At the r²SCAN level, PPtTm (P6̄m2) shows a formation energy of -1.50 eV per atom.
According to r2SCAN+U, NaO₅TaV (C2/c) has a formation energy of -2.74 eV per atom.
According to r²SCAN, Li2VO2(PO4) (Pna21) has a formation energy of -2.52 eV per atom.
At the r²SCAN level, O₉Ra₃Y₄ (R32) shows a formation energy of -3.40 eV per atom.
According to r2SCAN+U, AcMo₂O₈Pa (I4̄) has a formation energy of -2.88 eV per atom.
At the r²SCAN level, O₃Y₂ (P2₁/m) shows a formation energy of -3.83 eV per atom. As measured, O3Y2 (cubic, Ia-3) has a formation enthalpy of -1905 kJ/mol (thermochemical tables).
At the r²SCAN level, Sr2Ag4AlSn3 (P-4m2) shows a formation energy of -0.34 eV per atom.
At the r2SCAN+rVV10 level, CdSnAs2 (P-4m2) shows a formation energy of -0.16 eV per atom. When CdSnAs2 (I-42d) is measured, the formation enthalpy is -60.7 kJ/mol.
According to r2SCAN+rVV10, As₂Ca₂CsK (P4mm) has a formation energy of -1.04 eV per atom.
According to r2SCAN+U, Pb2NpO5 (Immm) has a formation energy of -2.16 eV per atom.
At the r²SCAN level, Nb4GaSnC2 (P-6m2) shows a formation energy of -0.54 eV per atom.
At the r²SCAN level, BiCa₄Pt (C2/c) shows a formation energy of -0.79 eV per atom.